Q: What does r2SCAN give for Bi2Sr2O2Te3 [#12]?
A: The volume per atom is 29 Å³ per atom.

Q: What does r2SCAN give for AuLaGe [#194]?
A: The volume per atom is 24 Å³ per atom.
When AuLaGe (P63mc) is measured, the volume is 23.45 Å³/atom (diffraction).

Q: What does PET-OMat-S (machine-learned potential) give for InSbTe2 [#160]?
A: The volume per atom is 34 Å³ per atom.

Task: estimate the r2SCAN result for ordered Mo0.5W0.5Pt2 [#59].
Answer: volume per atom 15 Å³ per atom

Task: estimate the HSE06 result for CaSrSi [#216].
Answer: volume per atom 34 Å³ per atom
In experiments on CaSrSi (Pnma), the volume is 30.63 Å³/atom (diffraction).

Q: What does PET-OMAD-S (machine-learned potential) give for SnAs [#194]?
A: The volume per atom is 24 Å³ per atom.

Q: What does r2SCAN give for Ir3NiZr2 [#166]?
A: The volume per atom is 16 Å³ per atom.

Task: estimate the r2SCAN+rVV10 result for FeSb2F8 [#12].
Answer: volume per atom 14 Å³ per atom

Q: What does MACE-MPA-0 (machine-learned potential) give for PtNiRh8Hf6 [#139]?
A: The volume per atom is 16 Å³ per atom.

Q: What does HSE06 give for CaBa2B2S6 [#12]?
A: The volume per atom is 24 Å³ per atom.

Task: estimate the HSE06 result for LaTlInBiSe4 [P2/m].
Answer: volume per atom 31 Å³ per atom

Task: estimate the HSE06 result for B20 RuSi.
Answer: volume per atom 13 Å³ per atom

Q: What does PET-MAD-S 1.6 (machine-learned potential) give for In2AgSe3I [#1]?
A: The volume per atom is 31 Å³ per atom.

Task: estimate the PBEsol result for GaPd2Sc2 [#71].
Answer: volume per atom 18 Å³ per atom

Q: What does PET-OMat-S (machine-learned potential) give for Ti3AgTe6 [R-3] (remark: doubtful: it relaxed to a cell whose proportions differ from the given one's by over 8%)?
A: The volume per atom is 28 Å³ per atom.

Task: estimate the r2SCAN result for TiMnF6 [#225].
Answer: volume per atom 16 Å³ per atom

Task: estimate the HSE06 result for NaCl-type MgTe.
Answer: volume per atom 26 Å³ per atom
In the lab, MgTe (P63mc) shows a volume of 32.42 Å³/atom (diffraction).

Q: What does EAM (force field) give for Ti5Pd [P2/m]?
A: The volume per atom is 18 Å³ per atom.

Task: estimate the PET-OMat-S (machine-learned potential) result for BiAuCaSe3 [#11].
Answer: volume per atom 26 Å³ per atom

Q: What does PBEsol give for InHBr [#12]?
A: The volume per atom is 29 Å³ per atom.

Q: What does PET-OMat-S (machine-learned potential) give for ScNiCu [I4mm]?
A: The volume per atom is 15 Å³ per atom.

Q: What does r2SCAN give for ordered Ba0.5Ca0.5PbSn2O6 [#123]?
A: The volume per atom is 14 Å³ per atom.

Task: estimate the HSE06 result for Sr2Sb2O2S3 [#12].
Answer: volume per atom 22 Å³ per atom

Q: What does r2SCAN give for AlGa3BAs5 [#44]?
A: The volume per atom is 21 Å³ per atom.